Within PBE, BePr₂Si₂B₃ [Cmmm] is found to have a volumetric mass density of 5.08 g/cm3, a decomposition energy (negative if stable) of -32 meV/atom and a total density of states (TDOS) at EF of 0.20 per eV per atom. Ir₃NiFe₂Mn₂ [P4mm] was studied in r2SCAN, where its volumetric mass density equals 13.36 g/cm3, its decomposition energy (negative if stable) equals 66 meV/atom, its cohesion energy equals 5.48 eV/atom and its total density of states (TDOS) at EF equals 0.36 per eV per atom. Mn18VO20 [P-42m] was studied in r²SCAN+U, where its magnetic moment per atom equals 0.23 μB per atom. Na3BiMg2O6 [C2/m] was studied in r2SCAN, where its volumetric mass density equals 5.18 g/cm3, its decomposition energy (negative if stable) equals 71 meV/atom and its cohesion energy equals 4.12 eV/atom. Within r²SCAN+rVV10, Bi₂Y₂Te₅Se [R3̄m] is found to have a volumetric mass density of 6.48 g/cm3, a decomposition energy (negative if stable) of 54 meV/atom and a cohesion energy of 3.91 eV/atom. Within r²SCAN+rVV10, Mn₂TiK₄As₄ [I4̄2m] is found to have a highest magnetic moment on any atom of 4.17 μB, a μ_0M_s of 0.00 T and a ferromagnetic stabilization energy relative to the lowest competing magnetic order of -59 meV per magnetic atom. Within r2SCAN, Tl2TeBr6 [I4/m] is found to have an ε_elec from r2SCAN of 5.13. In experiments on Mg3As2 (Pn-3m), the volume is 22.70 Å³/atom (diffraction). beta-magnesium arsenide was studied in PBE, where its V/N equals 21.6 Å³/atom. Tl₃OI [Pnma] was studied in r²SCAN+rVV10, where its E_f equals -0.50 eV/atom. Nb3Cu2Ga4 [R-3m] (no spin) was studied in r2SCAN, where its volumetric mass density equals 8.59 g/cm3, its cohesion energy equals 4.57 eV/atom and its total density of states (TDOS) at EF equals 0.313 per eV per atom. CrCuBaS₃ [Cmcm] was studied in r2SCAN, where its V/N equals 20.1 Å³/atom. Fe₄K₁₃O₁₇ [P1] was studied in r²SCAN+U (remark: the magnetic order is undecided), where its magnetic moment per atom equals 0.15 μB per atom.